Calculated properties

[LDA] PtSi2 (space group Pnnm): volume = 15.5 A^3/atom
[GGA-PBEsol] Ti4MoWAl6 (space group C2/m): volume = 15.4 A^3/atom
[N12-SX] K4AuCl3 (space group Pm-3m): volume = 33.3 A^3/atom
[HSE] CuAgCdGeS2Te2 (space group P1): volume = 25.7 A^3/atom
[PET-OMat-S (machine-learned potential)] B1 aluminum nitride, at 10 GPa: volume = 8.1 A^3/atom; vs expt.: AlN (P63mc) at ambient pressure: volume 10.43 Å³/atom (diffraction)
[BEEF-vdW] ordered Sn0.4Ge0.6 (space group R3m): volume = 29.5 A^3/atom
[WC] 2H-gallium antimonide: volume = 28.5 A^3/atom
[LDA] Rb2HOBr (space group P21/m): volume = 23.6 A^3/atom